Simulation summary

SnMg₂GeO₆ [R3] was studied in PBEsol, where its theoretical minimum vertical band gap equals 2.743 eV.
Al₂ScInN₄ (aluminum scandium indium nitride) [P2/m] was studied in r2SCAN (remark: doubtful), where its harmonic average of the effective mass of holes over crystal directions equals 0.576 m0.
LiIO3 [P63] (-1% biaxial strain in the (0001) plane) was studied in HSE06@PBE, where its theoretical minimum vertical band gap equals 5.058 eV.
Within rigid-ion Morse (force field), Mg₂ZnO₃ (magnesium zinc oxide) [P3m1] (-0.8% isotropic strain within the (0001) plane) is found to have a volume of 11.9 Å³ per atom.
Within PBEsol, Y2Se2Te [I-4m2] is found to have a volume of 32.8 Å³ per atom.
Within PBE0, ScBiMn2O6 [R3] (+1.2% uniaxial strain along [0001]) is found to have a magnetic moment per atom of 0.80 μ_B/atom.
Within PBE, NaAgSc₂Te₄ (sodium silver scandium telluride) [P4/mmm] is found to have a single-crystal elastic constant C33 of 110.1 GPa, a single-crystal elastic constant C44 of 17.07 GPa, a Poisson's ratio (Hill) of 0.301, a vL (polycrystal) of 3.825 km/s, a transverse sound velocity vt of the polycrystalline aggregate of 2.042 km/s and a θD from the mean sound velocity of 226.7 K.
Na2BeSiO4 [Pc] was studied in PBEsol (remark: doubtful), where its harmonic average of the effective mass of holes over crystal directions equals 3.264 m0.
Within GW (G0W0@PBE), AgNO₃ [R3m] is found to have a theoretical bandgap of 4.35 eV.
Within MACE-MPA-0 (machine-learned potential), Na₂ZnS₂ (sodium zinc sulfide) [Ibam] is found to have a formation energy of -0.99 eV per atom.
MgNaBO₃ [C2/c] (+0.5% axial strain in the [100] direction) was studied in PBEsol, where its E(ε) − E(0) equals 0.159 meV per atom and its tension-positive uniaxial stress equals 0.996 GPa.
Ag2Se [Fm-3m] (+2.4% biaxial strain in the (001) plane) was studied in PBE, where its lowest optical phonon frequency at Γ (imaginary shown as negative) equals -43.43 cm-1.
Ba₂RuTaO₆ (barium ruthenium tantalum oxide) [P4/mmm] was studied in MACE-MPA-0 (machine-learned potential), where its single-crystal elastic constant C44 equals 79.13 GPa.
cubic TiPbO₃ (relaxed from Pmmm) was studied in HSEsol (remark: doubtful: it includes the strain energy of another functional's geometry), where its relative total energy (P4mm phase taken as zero) equals 22.78 meV per atom.
HfSiO₄ [Cmmm] (-1.5% axial strain in the [001] direction) was studied in PBE, where its d_max from Hf to its first coordination shell equals 2.114 Å and its average transverse strain equals 0.443 %.
MoMnO₄ (molybdenum manganese oxide) [Cmmm] (at p = 5 GPa) was studied in PBEsol, where its magnetic moment per atom equals 0.39 μ_B/atom.
NiSi [Pmmn] (+2.4% biaxial strain in the (100) plane, other dimensions held) was studied in PBEsol (remark: without LO-TO splitting), where its maximum zone-center phonon frequency (no LO-TO splitting) equals 368 cm-1. Measurements on NiSi (Pnma) find a highest zone-centre phonon of 398 cm⁻¹ (film, Raman scattering at room temperature).
Within PET-OMAD-S (machine-learned potential), TaCr2 [P63/mmc] (+1.2% biaxial strain in the (11-20) plane) is found to have a volume of 13.5 Å³ per atom. In experiments on unstrained TaCr2 (P63/mmc), the volume is 14.11 Å³/atom (diffraction).
fluorite HfO₂ was studied in PBE, where its volume equals 10.7 Å³ per atom. When HfO2 (Fm-3m) is measured, the volume is 11.15 Å³/atom (diffraction).
Within PBE, L10 NiCu [P4/mmm] (remark: without LO-TO splitting) is found to have a maximum zone-center phonon frequency (no LO-TO splitting) of 270 cm-1.
SnGeC₂ [Cm] (-0.5% isotropic strain within the (001) plane) was studied in r2SCAN, where its volume equals 13.8 Å³ per atom.
defect chalcopyrite Ga₂CdSe₄ [I4̄] was studied in PBE, where its theoretical minimum vertical band gap equals 1.335 eV. In the lab, it shows a smallest direct gap of 2.43 eV (direct, optical absorption).
Within PBE, Pb2ZrSnO6 [P4/mmm] is found to have an electron effective mass m* of 0.28 m0.
Within optB86b-vdW, Pb2ZrGeO6 [Amm2] is found to have an electron effective mass m* of 0.61 m0.